{"formula": "ordered Al0.5Ga0.5N", "sg": "Cm", "xc": "PBEsol", "volume [Å³ per atom]": 10.9}
{"formula": "strontium tin hafnium oxide (SrSnHf2O6)", "sg": "P4/mmm", "case": "under 4 GPa", "xc": "SevenNet-0+D3(BJ) (machine-learned potential)", "volume [Å³ per atom]": 13.7}
{"formula": "Sc3YIn2Ga3N9", "sg": "P31m", "case": "-1% axial strain in the [1-100] direction", "xc": "PBEsol", "volume [Å³ per atom]": 11.2}
{"formula": "InAlBN3", "sg": "P3m1", "xc": "PET-OMat-S (machine-learned potential)", "volume [Å³ per atom]": 10.8}
{"formula": "ordered Mg0.25Cd0.125Zn0.625Se", "sg": "R3m", "case": "-1% (0001) biaxial strain", "xc": "PBE", "volume [Å³ per atom]": 24.8}
{"formula": "copper cadmium tin oxide (Cu2CdSnO4)", "sg": "C2/m", "case": "+0.75% (001) biaxial strain", "xc": "MACE-MPA-0 (machine-learned potential)", "volume [Å³ per atom]": 14.9}
{"formula": "Au2CuIn3Sn6", "sg": "P3m1", "case": "+0.8% biaxial strain in the (0001) plane", "xc": "PBEsol", "volume [Å³ per atom]": 24.6}
{"formula": "rock-salt LaAs", "sg": "Fm-3m", "experiment": "volume = 29.09 Å³/atom (diffraction)", "xc": "r2SCAN", "volume [Å³ per atom]": 29.8}
{"formula": "HgZnTe2", "sg": "R3m", "case": "+1% biaxial strain in the (0001) plane", "xc": "PET-OMAD-S (machine-learned potential)", "volume [Å³ per atom]": 31.6}
{"formula": "intermetallic Ag3Cu2NiSn2", "sg": "Pmm2", "case": "-2.25% (001) biaxial strain", "xc": "PBEsol", "volume [Å³ per atom]": 15.6}
{"formula": "Ge2Sn5C5", "sg": "Cm", "xc": "PBE", "volume [Å³ per atom]": 18.9}
{"formula": "intermetallic Au3Zn", "sg": "Pm-3m", "experiment": "Au3Zn (Cmce): volume = 16.26 Å³/atom (diffraction)", "xc": "r2SCAN+rVV10", "volume [Å³ per atom]": 16.5}
{"formula": "BAl3As4", "sg": "Amm2", "case": "+3% (100) biaxial strain", "xc": "PBEsol", "volume [Å³ per atom]": 21.4}
{"formula": "ordered Zr0.5Ti0.5Si", "sg": "Cmmm", "xc": "PBE", "volume [Å³ per atom]": 16.4}
{"formula": "indium gallium aluminum nitride (In2Ga3AlN6)", "sg": "P3m1", "xc": "r2SCAN", "volume [Å³ per atom]": 12.6}
{"formula": "Sr2NbSnO6", "sg": "Fm-3m", "xc": "PBE", "volume [Å³ per atom]": 14.7}
{"formula": "ordered In0.125Ga0.125Al0.75N", "sg": "C2/m", "xc": "SCAN", "volume [Å³ per atom]": 9.0}
{"formula": "intermetallic PtHg2", "sg": "P4/mmm", "case": "+1.5% axial strain in the [110] direction", "experiment": "unstrained PtHg2 (P4/mmm): volume = 21.33 Å³/atom (diffraction)", "xc": "vdW-DF2", "volume [Å³ per atom]": 25.5}
{"formula": "ordered Cd0.5Zn0.5Te", "sg": "P3m1", "xc": "vdW-DF-cx", "volume [Å³ per atom]": 32.0}
{"formula": "hafnium niobium oxide (HfNbO4)", "sg": "R-3m", "xc": "SevenNet-l3i5 (machine-learned potential)", "volume [Å³ per atom]": 10.8}
{"formula": "AlBAs2", "sg": "R3m", "xc": "LDA", "volume [Å³ per atom]": 17.8}
{"formula": "MnN", "sg": "P63mc", "case": "-1% biaxial strain in the (0001) plane", "xc": "CHGNet 0.3.0 (machine-learned potential)", "volume [Å³ per atom]": 9.9}
{"formula": "strontium lead titanium oxide (SrPbTi2O6)", "sg": "I4mm", "case": "-0.75% axial strain in the [001] direction", "xc": "MACE-MPA-0 (machine-learned potential)", "volume [Å³ per atom]": 12.7}
{"formula": "intermetallic TiMo", "sg": "Pm-3m", "xc": "r2SCAN", "volume [Å³ per atom]": 15.7}
{"formula": "ordered CdS0.5Se0.5", "sg": "Pmc21", "case": "Pmc21 ordering, 25% unlike pairs", "xc": "Stillinger-Weber (force field)", "volume [Å³ per atom]": 26.2}
{"formula": "ordered SrHf0.5Ti0.5O3", "sg": "P4/mmm", "case": "+1.5% (001) biaxial strain", "xc": "PBEsol", "volume [Å³ per atom]": 13.1}
{"formula": "TaP", "sg": "P63/mmc", "xc": "PBEsol", "volume [Å³ per atom]": 15.5}
{"formula": "TmCo4C", "sg": "P6/mmm", "xc": "PBE", "volume [Å³ per atom]": 11.9}
{"formula": "intermetallic Pt2AgZn", "sg": "P4/mmm", "xc": "PET-OMAD-S (machine-learned potential)", "volume [Å³ per atom]": 14.8}
{"formula": "ordered Ga0.75Al0.25N", "sg": "P3m1", "case": "-0.8% axial strain in the [0001] direction", "xc": "PBEsol+D3", "volume [Å³ per atom]": 11.1}
{"formula": "zinc-blende GaBi", "sg": "F-43m", "xc": "RPBE+D3", "volume [Å³ per atom]": 33.1}
{"formula": "BaPbTi2O6", "sg": "Fm-3m", "case": "at 12 GPa", "xc": "PET-MAD-S 1.6 (machine-learned potential)", "volume [Å³ per atom]": 11.7}